formula & space group & system & theory & remark & result & measured \\
\hline
C$_{2}$SiW & P3m1 & - & PBEsol & without LO-TO splitting & highest-frequency Γ mode without LO–TO splitting 779 cm^-1 & - \\
C$_{2}$TaV & R3m & - & PBEsol & - & bulk resistivity at room temperature 31.2 μΩ·cm & - \\
Ga$_{2}$Sr & P6/mmm & - & MACE-MPA-0 (machine-learned potential) & - & volume per atom 26.1 A^3/atom & - \\
antifluorite Mg$_{2}$Si & - & -1.6% biaxial strain in the (001) plane & PET-MAD-S 1.6+D3(BJ) (machine-learned potential) & - & volume per atom 20.2 A^3/atom & unstrained Mg2Si (Fm-3m): volume 21.22 Å³/atom (diffraction) \\
rock-salt TaC & Fm-3m & +0.5% biaxial strain in the (001) plane & PBEsol & - & wavenumber of the lowest-lying optical phonon at the Brillouin zone centre (negative if imaginary) 546.4 cm^-1; phonon resistivity ρ$_{ph}$ perpendicular to c at room temperature 16.31 μΩ·cm; c-axis ρ$_{e}$-ph at room temperature 14.92 μΩ·cm; λ 0.786; electron MFP at room temperature 4.529 nm & unstrained TaC (Fm-3m): electron–phonon coupling constant 0.62; unstrained TaC (cubic face-centered, Fm-3m): resistivity 24 μΩ cm; unstrained TaC (fcc, Fm-3m): resistivity 30 μΩ cm (pyrolytic deposit) \\
wurtzite SZn & - & +0.75% biaxial strain in the (0001) plane & Stillinger-Weber (force field) & - & E$_{strain}$ 0.622 meV atom⁻¹; ⟨σ$_{∥}$⟩ (tension positive) 0.681 GPa & - \\
AsSiTa & P4/nmm & - & PET-OMAD-S (machine-learned potential) & - & volume per atom 15.8 A^3/atom & volume 16.03 Å³/atom (diffraction) \\
famatinite Cu3SbS4 & I-42m & at 8 GPa & PBEsol & - & ΔV/V$_{0}$ -7.773 % & - \\
Al$_{3}$Cu$_{2}$Ni & P4/mmm & - & PBEsol & - & volume per atom 12.5 A^3/atom & - \\
GeNbSb & P4/nmm & - & r2SCAN & - & calculated E$_{gap}$ 0.00 eV & - \\
AuAg2In & P3m1 & - & SevenNet-0 (machine-learned potential) & - & volume per atom 19.7 A^3/atom & - \\
β-Sn & I4$_{1}$/amd & - & r2SCAN & without LO-TO splitting & highest-frequency Γ mode without LO–TO splitting 126 cm^-1 & highest zone-centre phonon 125.1 cm⁻¹ (beta-Sn, body-centred tetragonal, 300 K, Raman scattering) \\
LuAuGe & P63mc & at 12 GPa & PBEsol & - & lattice parameter along the a axis 4.285 Å; length of lattice vector c 6.699 Å; D$_{calc}$ 13.86 g/cm3; ⟨d$_{NN}$⟩ 2.638 Å; smallest first-neighbour distance of lutetium 2.837 Å; longest Lu bond length in the first coordination shell 3.349 Å & LuAuGe (P63mc) at ambient pressure: a = 4.377, c = 7.117 Å (single crystal, 295 K, single-crystal X-ray diffraction) \\
rock-salt PbSe & Fm-3m & -2.4% biaxial strain in the (001) plane & PBEsol+SOC & - & E$_{strain}$ 16.78 meV atom⁻¹; ⟨σ$_{∥}$⟩ (tension positive) -4.214 GPa & - \\
Br$_{3}$CsV & P6$_{3}$/mmc & - & PBEsol & - & maximum local spin moment 2.586 μB & ordered moment 1.8 μB (CsNiCl3 type, for V, extrapolated to 0 K, neutron diffraction) \\
AsGa$_{3}$P$_{2}$ & P3m1 & - & PBEsol & - & calculated E$_{gap}$ 1.19 eV & - \\